crystal, space group, system, theory, atomic volume [Å3/atom], measured
PbBi4Ge5O18, Pm, -, r2SCANh, 15.4, -
Bi₂Ce₄O, I4/mmm, -, r2SCAN+rVV10, 28.4, -
GeHfSe₃, R-3, -, r2SCAN+rVV10, 24.8, -
RbPt2Ge2, Fmmm, -, r2SCAN meta-GGA, 24.8, -
CsZr9Se12, P31m, no spin, r2SCAN meta-GGA, 27.0, -
Ca₂F₂MgSe₂, R-3m, -, r2SCAN meta-GGA, 19.0, -
PbSe₂Sn, P4mm, -, vdW-DF3-opt2, 28.4, -
GeNi₂, P6₃/mmc, -, r2SCAN meta-GGA, 11.5, -
Zn2InNbN4, Pmn21, -, r2SCAN+rVV10, 13.1, -
FeTe, Cmc2₁, -, r2SCAN+rVV10, 27.7, FeTe (P63/mmc): volume 17.67 Å³/atom (diffraction)
CaSn₂Te₄, R-3m, -, r2SCAN+rVV10, 32.0, -
Hf₂N₂Ta, P4/nmm, -, r2SCAN meta-GGA, 13.1, -